DFT results

## HfPtS4 (P2/m), +1% biaxial strain in the (100) plane
PBE+D3(BJ) results
remark: without LO-TO splitting
highest Γ-point phonon frequency: 343 1/cm

## Sr2ZrPbO6 (Fm-3m)
r²SCAN results
density: 6.439 g/cc
average nearest-neighbor distance: 2.248 Å
length of lattice vector a: 8.376 Å
average distance from the Pb site to its 6 nearest neighbors: 2.126 Å

## Ni2Cu2N (P4/mmm), +1.6% uniaxial strain along [110], other dimensions held
r²SCAN+rVV10 results
magnetization M: 0.14 Bohr magnetons per atom

## trigonal Ga3Al3P5As (P3m1, no. 156), +1% (0001) biaxial strain
rSCAN results
remark: doubtful
me*: 0.32 m_0

## trigonal GeSi3O8 (P321, no. 150), +2% equibiaxial strain in (0001), other strain components zero
GLLB-SC results
calculated smallest direct gap: 7.848 eV

## cubic Li3Sb (lithium antimonide) (Fm-3m, no. 225)
GGA-PBEsol results
cell volume per atom: 17.1 Å³ per atom
observed: volume 17.75 Å³/atom (diffraction)

## tetragonal LaMnPS (P4/nmm, no. 129)
LDA results
calculated energy band gap: 0.00 eV

## monoclinic Rb3V2O2F7 (C2/c, no. 15)
PBE+U results
magnetization M: 0.14 Bohr magnetons per atom

## ZrMoSi4 (P2), -0.8% uniaxial strain along [001]
GGA-PBE results
D(E) averaged from about 0.4 eV below to about 0.4 eV above EF: 0.316 states/eV per atom
energy difference ΔE with respect to the unstrained lattice: 0.789 meV/atom
applied uniaxial stress (σ > 0 for tension): -2.042 GPa

## WAsBr, nanosheet, biaxial in-plane strain ε = +1%
BLYP results
remark: doubtful
E_vac − E_CBM: 4.77 eV

## orthorhombic Ga2AlSb3 (C222_1, no. 20)
r²SCAN results
aggregate shear-wave velocity VS: 2.587 km s⁻¹
Debye temperature from elastic wave velocities: 277.8 K

## triclinic La3Y3TaNbO14 (P1, no. 1)
GGA-PBEsol results
length of lattice vector a: 6.500 Å
b: 6.520 Å
lattice constant c: 7.605 Å
density: 6.497 g/cc
average nearest-neighbor distance: 2.098 Å

## rock-salt LaSe (Fm-3m)
WC results
formation energy: -2.04 eV per atom
observed: formation enthalpy -405 kJ/mol (cubic, 298 K)

## SnHf2MoS8 (P3m1)
MS2 results
D(E) averaged from about 0.4 eV below to about 0.4 eV above EF: 0.212 states/eV per atom

## orthorhombic HfVN2 (Pmmn, no. 59), Pmm2 ordered phase, 50% dissimilar pairs
SevenNet-l3i5 (machine-learned potential) results
cell volume per atom: 10.4 Å³ per atom

## monoclinic WMo3S6Se2 (Pm, no. 6), +1% strain along the [010] axis, no transverse cell relaxation
WC results
calculated energy band gap: 0.81 eV

## rhombohedral Sc4InN5 (R-3m, no. 166), -1.6% (0001) biaxial strain
MACE-MPA-0 (machine-learned potential) results
cell volume per atom: 11.5 Å³ per atom

## LaOCl (P4/nmm)
PBE+D3(BJ) results
me*: 0.76 m_0

## full-Heusler MnFe2Si, +2% strain along the [111] axis, no transverse cell relaxation
GGA-PBEsol results
magnetization M: 0.75 Bohr magnetons per atom
observed: unstrained MnFe2Si (Fm-3m): saturation moment per atom 0.525 μB (magnetization)

## Lu2Si2O7 (C2/m), +3% biaxial strain in the (001) plane, other dimensions held
optB88-vdW results
hole eff. mass (directional harmonic avg.): 2.080 m_0

## rhombohedral AgCrS2 (silver chromium disulfide) (R3m, no. 160)
revTPSS results
magnetization M: 0.75 Bohr magnetons per atom

## monoclinic Co6HfZr2Si6 (C2/m, no. 12), +1.5% axial strain in the [100] direction
MS2 results
D(E) averaged from about 0.4 eV below to about 0.4 eV above EF: 0.427 states/eV per atom
energy difference ΔE with respect to the unstrained lattice: 2.695 meV/atom
applied uniaxial stress (σ > 0 for tension): 4.506 GPa

## ZrCo6Ge6 (P6/mmm)
WC results
D(E) averaged from about 0.4 eV below to about 0.4 eV above EF: 0.766 states/eV per atom

## cubic K2RbBiCl6 (Fm-3m, no. 225)
LAK results
formation energy: -1.77 eV per atom

## trigonal selenium, -1.5% axial strain in the [11-20] direction
GLLB-SC results
remark: doubtful
hole eff. mass (directional harmonic avg.): 0.400 m_0
observed: unstrained Se (trigonal, P3121): hole mass 1.4 m_e (density-of-states)

## monoclinic Sn2GeSi (Cm, no. 8), +0.8% axial strain in the [100] direction
GGA-PBE results
D(E) averaged from about 0.4 eV below to about 0.4 eV above EF: 0.073 states/eV per atom
energy difference ΔE with respect to the unstrained lattice: 0.421 meV/atom
applied uniaxial stress (σ > 0 for tension): 0.681 GPa

## InGaN2 (P3m1), +2% biaxial strain in the (0001) plane, other dimensions held
GGA-PBEsol results
lowest ω_opt(Γ) (< 0 if imaginary): 108.8 1/cm

## Li2AgMnO3 (P42/mnm)
r²SCAN results
magnetization M: 0.51 Bohr magnetons per atom

## Gd2CoMnO6 (P21/c)
PBE+U results
maximum local spin moment: 6.850 μ_B

## rhombohedral Hg3Co3B4O12 (R3, no. 146)
PBE+U results
maximum local spin moment: 2.720 μ_B

## CdZnF4, nanosheet, uniaxial Δa/a0 = +3.6%, with a the shortest lattice vector
GGA-PBEsol results
calculated smallest direct gap: 3.957 eV

## BiSbTe3, nanosheet, biaxial in-plane strain ε = +3%
r²SCAN results
remark: doubtful
E_vac − E_VBM: 5.55 eV